Simulation summary

Q: What does r²SCAN+rVV10 give for a random alloy of Pb0.633Zn0.367Te (Fm-3m) (remark: The cell didn't keep the structure that is given, since its atoms moved up to 1.5 Å from their sites, so its values are those of a distorted form)?
A: The E_f is -0.4 eV/atom.

Task: estimate the r²SCAN+rVV10 result for SrZnSbBr (R-3m).
Answer: E_f -1.3 eV/atom

Q: What does r2SCAN meta-GGA give for Ba2TiNbO6 (Fm-3m)?
A: The E_f is -3.3 eV/atom.

Q: What does r2SCAN meta-GGA give for SiO2 (Ibam)?
A: The E_f is -3.0 eV/atom.
As measured, SiO2 (P3121) has a formation enthalpy of -910.9 kJ/mol (298 K, Kubaschewski thermochemical tables).

Q: What does r2SCAN meta-GGA give for the random-alloy phase of ScAgAu3 (I4/m)?
A: The E_f is -0.5 eV/atom.

Q: What does r²SCAN+rVV10 give for AsP (R3m)?
A: The E_f is 0.1 eV/atom.

Q: What does r2SCAN meta-GGA give for the random-alloy phase of ScxDy1−xAlO3 (x = 0.5) (Pnma)?
A: The E_f is -3.6 eV/atom.

Q: What does r2SCAN meta-GGA give for the random-alloy phase of SnxSi1−xO2 (x = 0.929) (P4_2/mnm)?
A: The E_f is -1.9 eV/atom.

Task: estimate the r2SCAN meta-GGA result for BaYCoMnO5 (Pm).
Answer: E_f -2.6 eV/atom

Q: What does r2SCAN meta-GGA give for CaTe2O5 (P2_1/c)?
A: The E_f is -1.8 eV/atom.

Task: estimate the r2SCAN meta-GGA result for the random-alloy phase of GaP1−xAsx (x = 0.25) (P6_3mc).
Answer: E_f -0.5 eV/atom

Q: What does r²SCAN+rVV10 give for 1T-PtSe2 (P-3m1)?
A: The E_f is -0.4 eV/atom.

Task: estimate the r²SCAN+rVV10 result for the random-alloy phase of Cu2Cd0.7Zn0.3GeTe4 (I-42m).
Answer: E_f -0.2 eV/atom

Task: estimate the r2SCAN meta-GGA result for SrSbF5 (Pbcm).
Answer: E_f -3.3 eV/atom

Q: What does r2SCAN meta-GGA give for V2CP MAX phase?
A: The E_f is -0.8 eV/atom.

Q: What does r²SCAN+rVV10 give for Ge2O3(SO4) (Pmn21)?
A: The E_f is -1.5 eV/atom.

Q: What does r2SCAN meta-GGA give for the random-alloy phase of MnCoxNi1−xSi (x = 0.25) (Pnma)?
A: The E_f is -0.5 eV/atom.

Task: estimate the r²SCAN+U result for the random-alloy phase of NixMg1−xWO4 (x = 0.125) (P2/c).
Answer: E_f -2.5 eV/atom

Q: What does r²SCAN+U give for the random-alloy phase of ZnVFeO4 (Fd-3m)?
A: The E_f is -2.0 eV/atom.

Q: What does r2SCAN meta-GGA give for Cu6MgO8 (Fm-3m)?
A: The E_f is -1.0 eV/atom.

Task: estimate the r2SCAN meta-GGA result for the random-alloy phase of ScxMg1−xNi2Sn (x = 0.5) (Fm-3m).
Answer: E_f -0.4 eV/atom

Q: What does r2SCAN meta-GGA give for Hf2InC MAX phase (P63/mmc)?
A: The E_f is -0.8 eV/atom.

Q: What does r2SCAN meta-GGA give for the random-alloy phase of ScxY1−xVO4 (x = 0.75) (I4_1/amd)?
A: The E_f is -3.2 eV/atom.

Q: What does r²SCAN+rVV10 give for CsAgHfTe3 (P2_1/m)?
A: The E_f is -0.9 eV/atom.